Simulation summary

With HSE06 hybrid DFT, we obtain for O8PuUY2 (Pmmm) a calculated band gap of 2.39 eV.

Calculations on CdCl4Hg (C2/m) with HSE06 hybrid DFT yield a calculated band gap of 3.63 eV.

Calculations on N2OZr2 (C2/m) with HSE06 hybrid DFT yield a calculated band gap of 2.81 eV.

Calculations on Ti4Zn3 (P6/mmm) with r2SCAN meta-GGA yield a calculated band gap of 0.00 eV.

Calculations on AgCdCl6Tl (P-31c) with r²SCAN+rVV10 yield a calculated band gap of 1.19 eV.

With HSE06 hybrid DFT, we obtain for CaB2O4 (Pbcn) a calculated band gap of 7.13 eV.

Calculations on Bi3CeK4S8 (R-3m) with r²SCAN+rVV10 yield a calculated band gap of 0.38 eV.

With r2SCAN meta-GGA, we obtain for Mo5Ta3 (Im-3m) a calculated band gap of 0.00 eV.

With HSE06 hybrid DFT, we obtain for zircon-type O4TmV (remark: 4f levels left out) a calculated band gap of 4.47 eV. In experiments on O4TmV (I41/amd), the band gap is 3.7 eV (optical measurement).

Calculations on ClEuO4S (P21/c) with HSE06 hybrid DFT yield a calculated band gap of 1.36 eV.

Calculations on As2Cs2GaK (Ibam) with r²SCAN+rVV10 yield a calculated band gap of 1.12 eV.

With r2SCAN meta-GGA, we obtain for IrK3O6Rh2 (C2/m) a calculated band gap of 1.60 eV.